Simulation summary

Al₆P₃Sb₂As in #5, (100) face, thickness t = 12.3 Å | PET-OMAD-S (machine-learned potential) | E_surf 0.70 J/m2
rock-salt KCl in Fm-3m, (001) surface, 9.3 Å film | PBE0@PBE | ionisation energy 7.65 eV [observed: KCl (Fm-3m): ionisation energy = 8.6 eV (slow-electron absorption)]
body-centered cubic Ta, (111) face, thickness t = 10.5 Å | PBE | density of states within about 0.2 eV of the Fermi energy 1.159 states/eV per atom
ZnSnSb2 in I-42d, (110) surface, 8.8 Å film | PBE | CBM depth below vacuum 4.39 eV
pyrite-type PdSe₂, neutral point defect V_{Pd}, 24-atom supercell | r2SCAN | density of states within about 0.4 eV of the Fermi energy 0.550 states/eV per atom
PdAs2, (001) film, about 9 Å thick, with Bi for the outermost As | r2SCAN | density of states within about 0.2 eV of the Fermi energy 0.482 states/eV per atom
C11b Cr₂Al, (110) face, thickness t = 8.3 Å | PBEsol (remark: doubtful) | calculated band-gap energy 0.00 eV
Ba₂ZrTaO₆ in #225 | PBEsol | ρ_calc 7.607 g cm⁻³ | average nearest-neighbour interatomic distance 2.203 angstrom | lattice parameter a 8.249 angstrom | average bond length from Zr to its 6 closest atoms 2.112 angstrom | average bond length from Ta to its 6 closest atoms 2.013 angstrom
LiS in #194 | PBE (remark: doubtful) | direction-averaged optical dielectric constant 5.457 | static refractive index n(0) averaged over directions 2.336
Ni3In2Bi2 in C2/m, (001) surface, 15.4 Å film | LDA | E_surf 0.95 J/m2
Cd₂SnO₄, slab model of the (010) surface, ~10 Å thick, outermost Cd replaced by Ge | PBEsol | calculated lowest direct band-gap energy E_dir 2.179 eV
AuCdSb in #216, (110) face, thickness t = 7.1 Å | PBE | E_surf 0.48 J/m2
TaSnSe₄ in #10, two-dimensional (2D) nanosheet, 3 layers thick | r2SCAN | work function 5.40 eV
WCr₂Si₆ in #21 | HSE03 | calculated lowest direct band-gap energy E_dir 1.170 eV
ZrSiO₄ in #5 | PBE | average bond length from Zr to its 4 closest atoms 1.950 angstrom
Se in #5 | PBEsol+D3(BJ) (remark: doubtful: it relaxed to a cell whose proportions differ from the given one's by over 8%) | atomic volume 22.3 Å³ per atom [observed: Se (P21/c): volume = 28.47 Å³/atom (173 K, diffraction)]
MoSeTe in P-3m1, sheet, 3 layers | PBE+D3(BJ) | energy of cleavage 0.61 J/m2
Li6SbAs in Amm2 | r2SCAN | average electron effective mass 0.30 m_e
FeTi₂S₂Se₂ in #12 | r2SCAN | atomic volume 16.4 Å³ per atom
SrHBr in #129, neutral point defect Brᵢ, 24-atom supercell | AM05 (remark: doubtful: a label or description may not fit the structure that was computed) | total magnetic moment per cell 1 Bohr magnetons | highest spin moment of any atom 0.177 Bohr magnetons
InGa₇Se₇S in #156, neutral point defect V_{Se} (site 4 of 7), 48-atom supercell | HSE06@PBE | calculated largest eigenvalue gap in the neighborhood of the Fermi level 0.853 eV | calculated HOMO-LUMO gap 0.853 eV
AlGaTeSe, two-dimensional (2D) nanosheet | PBE (remark: doubtful) | ionisation energy 5.32 eV
Ag₄WO₄ in #139, (001) face, thickness t = 4.8 Å | r2SCAN | calculated band-gap energy 1.64 eV
Bi₃SbTe₆ in #6, two-dimensional (2D) nanosheet, 2 layers thick | PBE+D3(BJ) | average nearest-neighbour interatomic distance 3.061 angstrom | height difference Δz between the highest and lowest atoms 17.68 angstrom | average spacing between adjacent layers 10.15 angstrom